Compound; Space group; System; Functional; Remark; Result; experimental value
SnGe2; Cmcm, #63; (001) surface, 13.7 Å film with H-terminated surfaces; r2SCAN; -; "z_max − z_min of the non-H nuclei in the slab 11.59 Å; minimum interatomic distance excluding H atoms 2.452 Å"; -
Ca2Ni4AlGa3; C222; -; r²SCAN-L; doubtful: it includes the strain energy of another functional's geometry; formation energy from the elements -0.4 eV atom⁻¹; -
PbHfO3; R-3, #148; -; HSE06; -; calculated band gap 3.9 eV; PbHfO3 (perovskite, Pbam): band gap = 3.4 eV (optical measurement)
Ti2Te3; C2/m, #12; (100) surface, film thickness 18.0 Å; PBEsol; -; E_vac − EF 4.5 eV; -